[r2SCAN] monoclinic Mo1 Ni1 Pd4 [P2/m, monoclinic]: calculated band gap = 0.00 eV
[r2SCAN+U] Li2CrTiO4 [Pnma]: calculated band gap = 0.97 eV
[HSE06] Ag2FeGeS4 [I-4]: calculated band gap = 2.17 eV
[HSE06] Y4Ga2O9 [P21/c]: calculated band gap = 5.34 eV
[r2SCAN] tetragonal Rh1 Ru1 Y2 [P4/mmm, tetragonal]: calculated band gap = 0.00 eV
[HSE06] C8H8Br2N4O2Re [C2/c]: calculated band gap = 1.29 eV
[r2SCAN+rVV10] cubic Br6 Cd1 Cl2 Na6 [Fm-3m, cubic]: calculated band gap = 3.93 eV
[HSE06] triclinic H1 O3 Se1 Tl1 [P-1, triclinic]: calculated band gap = 4.18 eV
[HSE06] orthorhombic Mo1 O6 Sr2 V1 [Pmmm, orthorhombic]: calculated band gap = 0.63 eV
[HSE06] Rb2CrBrCl3 [Aea2]: calculated band gap = 2.88 eV
[HSE06] trigonal Cr2 In1 O8 Tl1 [P-3m1, trigonal]: calculated band gap = 4.03 eV
[HSE06] monoclinic H5 Sc1 Sr1 [C2/c, monoclinic]: calculated band gap = 2.57 eV
[HSE06] monoclinic C₁₂H₁₂AlCl₂N [P2₁, monoclinic]: calculated band gap = 3.93 eV
[HSE06] KAgPtF6 [P-31c]: calculated band gap = 3.96 eV
[HSE06] triclinic C₂₂H₁₆F₆O₂S₂ [P-1, triclinic]: calculated band gap = 3.09 eV
[HSE06] K3Ce2NpN6 [C2/m]: calculated band gap = 2.41 eV
[r2SCAN+rVV10] monoclinic ordered K₁.₅Na₀.₅AuAs [Pm, monoclinic]: calculated band gap = 1.02 eV
[HSE06] Y4GeTe4 [C2/m]: calculated band gap = 0.17 eV
[HSE06] monoclinic Ag1 Cu1 Sn1 Te3 [P2₁/m, monoclinic]: calculated band gap = 0.00 eV
[r2SCAN] tetragonal Ba5 In2 Mg1 [I4/mcm, tetragonal]: calculated band gap = 0.00 eV
[HSE06] Ni2CrSe4 [Imma]: calculated band gap = 0.00 eV
[HSE06] monoclinic C₈H₁₀Ag₂N₆O₄S [C2/c, monoclinic]: calculated band gap = 3.57 eV
[r2SCAN] orthorhombic Au1 Ni14 Pt1 [Amm2, orthorhombic]: calculated band gap = 0.00 eV
[HSE06] trigonal Bi1 Ga1 O6 Te1 [P312, trigonal]: calculated band gap = 3.59 eV; vs expt.: band gap 3.49 eV (298 K, UV-vis diffuse reflectance)